Simulation summary

Crystal, Space group, Case, Method, Remark, Result, measured
Cs1 Ir1 S2, P6_3/mmc, -, r2SCAN meta-GGA, -, lattice constant a 3.768 Å; lattice constant c 14.61 Å; density 7.196 g/cm³; mean distance to the nearest neighbour 2.665 Å, -
Al1 Bi3 Se6, R3m, -, rVV10, -, lowest optical phonon at the zone centre (negative if imaginary) 18.55 cm⁻¹, -
Be1 Hg2 Se2 Te1, Cmc2_1, -, LAK, doubtful: it includes the strain energy of another functional's geometry, formation energy -0.21 eV per atom, -
Au1 Ca1 Si1, P-6m2, cell parameters taken from SrAuSi, r2SCAN meta-GGA, -, "density of states within about 0.2 eV of the Fermi level 0.423 states/eV per atom; mean Fermi velocity 7.139 10⁵ m/s; Drude plasma energy (mean over directions) 5.239 eV; Drude plasma energy (in the basal plane) 6.037 eV; Drude plasma energy (along c) 3.072 eV; resistivity times mean free path, ρλ (mean over directions) 15.12 10⁻¹⁶ Ω m²", -
Cs1 F6 Li1 Pd1, P312, -, r2SCAN+D3(BJ)-ATM, -, lowest optical phonon at the zone centre (negative if imaginary) 48.95 cm⁻¹; mean electronic relative permittivity 2.318; long-wavelength refractive index (mean over directions) 1.523; birefringence (extraordinary less ordinary index) -0.021, -
Bi3 Rh4 Sb1 Zr4, P-43m, -, HSE06 hybrid DFT, doubtful: it includes the strain energy of another functional's geometry, energy of mixing from ZrRhSb and ZrRhBi in the F-43m structure 1.525 meV/atom, -
bcc Nb, -, "under uniaxial strain of +1.5% in the [001] direction, other dimensions fixed", BLYP, -, "density of states within about 0.2 eV of the Fermi level 1.720 states/eV per atom; mean Fermi velocity 5.050 10⁵ m/s; Drude plasma energy (mean over directions) 8.745 eV; Drude plasma energy (in the basal plane) 8.780 eV; Drude plasma energy (along c) 8.675 eV; resistivity times mean free path, ρλ (mean over directions) 4.039 10⁻¹⁶ Ω m²", "unstrained Nb (Im-3m): plasma energy = 7.21 eV (from infrared Drude fit, optical), product of resistivity and mean free path = 3.72 10⁻¹⁶ Ω m² (the material constant of Mayadas et al.)"
rhombohedral Al4C3, R-3m, -1% uniaxial strain along [1-100], r2SCAN meta-GGA, -, lattice constant c 24.95 Å; density 3.005 g/cm³; mean distance to the nearest neighbour 1.956 Å; shortest distance from C to its first shell of neighbours 1.914 Å; longest distance from C to its first shell of neighbours 2.170 Å; mean transverse strain 0.216 %, "unstrained Al4C3 (D71, R-3m): density = 2.95 g/cm³; unstrained Al4C3 (D7_1, R-3m): a = 3.329, c = 24.933 Å"
mohite (Cu2SnS3), -, -, GGA-PBEsol, -, shortest distance from Sn to its first shell of neighbours 2.417 Å; longest distance from Sn to its first shell of neighbours 2.519 Å, -
H6 K2 Sn1, Fm-3m, -, DFT-LDA, -, formation energy -0.10 eV per atom, -
PtCu2, Fm-3m, on the lattice of PtAl2, GGA-PBEsol, -, computed band gap 0.00 eV, -
Co1 Ge1 V1, P6_3/mmc, biaxially strained by -1.6% in the (0001) plane, r2SCAN meta-GGA, -, lowest optical phonon at the zone centre (negative if imaginary) -70.51 cm⁻¹, -